HfAgSi₂ [P4/nmm, tetragonal]
functional: HSE
incompressibility: 129 GPa

ThFe₂Si₂ [I4/mmm, tetragonal]
functional: PET-OMat-S (machine-learned potential)
incompressibility: 151 GPa

NOIF₄ [I4cm, tetragonal], at p = 1 GPa
functional: rev-vdW-DF2
me*: 2.45 mₑ

C14H8Hg2I4S6 [P-1], +1.5% biaxial strain in the (001) plane
functional: HSE06+D3
unit-cell parameter a: 8.248 angstrom
unit-cell parameter b: 8.474 angstrom
lattice parameter c: 10.41 angstrom
mass density: 3.237 g/cm³
avg. NN distance rNN: 1.533 angstrom
minimum first-shell distance around Hg: 2.539 angstrom
experiment: C14H8Hg2I4S6 (P-1): a = 7.863, b = 8.193, c = 10.465 Å (single crystal, 100 K, single-crystal X-ray diffraction, on the paper's own axes)

HoBi₂O₄I [P4/mmm, tetragonal]
functional: HSE
largest atomic spin magnetic moment: 3.932 μB

TiNiSi₂ [P4/mmm, tetragonal]
functional: PET-OMat-S (machine-learned potential)
remark: without LO-TO splitting
highest phonon wavenumber at q = 0 (without LO–TO splitting): 392 1/cm

Mg₃NbAu₄ [P4/mmm, tetragonal], under biaxial strain of -1% in the (001) plane
functional: HSE
remark: doubtful: the k-mesh, or the interpolation on it, may be too coarse
DOS near EF (about ±0.2 eV): 0.359 states/eV per atom

MgZnO₂ [R3̄m, rhombohedral]
functional: PBE0@PBE
calculated VBM–CBM gap: 5.20 eV
experiment: Mg0.5Zn0.5O (alloy): band gap 4.5 eV (film)

SnO [Pmn2₁, orthorhombic], under biaxial strain of -1.5% in the (100) plane
functional: HSE06+D3(BJ)
me*: 0.29 mₑ

TaMnPd₆ [P4/mmm, tetragonal], at p = 10 GPa
functional: r²SCAN
net spin moment: 0.58 μ_B/atom

BaGeAs₂O₈ [C2/m, monoclinic]
functional: LC-ωPBE
calculated minimum direct energy gap: 10.75 eV

Ba₃Ta₂CrO₉ [P3̄m1, trigonal], uniaxial strain ε = -1% along [0001]
functional: PBEsol+DMFT
max. long-lived d moment (PM state): 2.773 μB
maximum equal-time d-shell moment: 2.935 μB

PtNi₆Ge [P6̄m2, hexagonal], ferromagnetic configuration
functional: GGA-PBEsol
DOS near EF (about ±0.2 eV): 1.526 states/eV per atom
spin polarization P close to the Fermi level: -39.32 %
largest atomic spin magnetic moment: 0.300 μB

Ca₄HfPtO₈ [P2/m, monoclinic], under biaxial strain of -4.5% in the (010) plane
functional: r2SCANh
onset of the high-absorption region (α ≥ 10/μm): 4.072 eV
spectral reflectance at 589 nm: 13.67 %
RI at 589 nm: 2.173
extinction coefficient κ (λ = 589 nm): 0.002
RI at 193 nm: 2.016
extinction coefficient κ (λ = 193 nm): 0.893

PtZn₃ [I4/mmm, tetragonal]
functional: BLYP
mean atomic volume: 15.5 Å³/atom

Hf₄MoIr₃ [I4/mmm, tetragonal]
functional: GGA-PBEsol
formation energy: -0.78 eV per atom